Simulation summary

PET-OMAD-S (machine-learned potential) predicts that wurtzite SiGe (space group P6$_3$mc, no. 186) has an energy relative to the Cm structure of 4.48 meV/atom.
DFT (PBE) predicts that AlGa$_3$Se$_6$ (space group Cm, no. 8) has a mean distance from the Se site to its first shell of neighbours of 2.592 Å.
GFN1-xTB (tight binding) predicts that Si$_3$Ge$_5$ (space group P$\bar{4}$3m, no. 215) (-0.5% biaxial strain in the (001) plane) has an energy relative to the unstrained cell of 0.382 meV/atom and a mean in-plane stress, positive in tension of -0.544 GPa.
DFT (PBE) predicts that Al$_2$CoRu (space group Fm$\bar{3}$m, no. 225) (-2.4% uniaxial strain along [111], other dimensions held) (remark: without LO-TO splitting) has a top optical phonon of 372 cm-1.
r2SCAN+D3(BJ) gives Hf2TiSe4Te2 (space group P3m1) (+0.8% biaxial strain in the (0001) plane) a computed band gap of 0.00 eV.
DFT (PBEsol) predicts that a 2D sheet of As$_2$S$_3$ (arsenious sulfide) has a lattice constant a of 5.857 Å, a lattice constant b of 8.516 Å, a mean distance to the nearest neighbour of 2.270 Å, a height between the outermost atoms of 2.552 Å, a shortest distance from S to its first shell of neighbours of 2.266 Å and a longest distance from S to its first shell of neighbours of 2.292 Å.
DFT (r2SCAN) predicts that HfTi3O8 (space group Cm) has a computed band gap of 3.26 eV.
DFT (PBEsol) gives Hg$_4$TeSe$_3$ (space group P$\bar{4}$3m, no. 215) a lattice constant a of 6.241 Å, a density of 7.973 g/cm³, a mean distance to the nearest neighbour of 2.690 Å, a shortest distance from Se to its first shell of neighbours of 2.676 Å and a longest distance from Se to its first shell of neighbours of 2.676 Å.
DFT (PBEsol) gives Na4Au2SbAs (space group Amm2) (+1.5% biaxial strain in the (100) plane) a computed smallest direct gap of 0.312 eV.
WC predicts that TiZrSr$_2$O$_6$ (space group P4/mmm, no. 123) (at 1.5 GPa) has a mean electron mass of 0.58 m_e.
DFT-LDA gives orthorhombic copper germanium selenide (+0.5% biaxial strain in the (001) plane) a volume of 21.1 Å³/atom. In the lab, unstrained Cu2GeSe3 (Cc) shows a volume of 21.48 Å³/atom (293 K, diffraction).
PET-OMat-S (machine-learned potential) gives FeCo3Ni (space group Cm) (-1.5% biaxial strain in the (001) plane) a volume of 10.8 Å³/atom.
revTPSS predicts that AlGa$_3$N$_4$ (space group Amm2, no. 38) has a mean electron mass of 0.18 m_e.
HSE06@PBE gives Zn$_2$CdO$_3$ (space group P6$_3$mc, no. 186) a computed band gap of 1.65 eV.
DFT (PBEsol) gives Zr$_3$HfO$_8$ (space group P4/mmm, no. 123) (at 7.5 GPa) a lattice constant a of 3.542 Å, a lattice constant c of 10.02 Å, a density of 7.663 g/cm³, a mean distance to the nearest neighbour of 2.167 Å, a shortest distance from O to its first shell of neighbours of 2.161 Å and a longest distance from O to its first shell of neighbours of 2.173 Å.
DFT (r2SCAN) predicts that alpha′-V$_2$NaO$_5$ has a computed band gap of 0.53 eV. As measured, it has an optical gap of 0.9 eV (single crystal, 300 K, ellipsometry).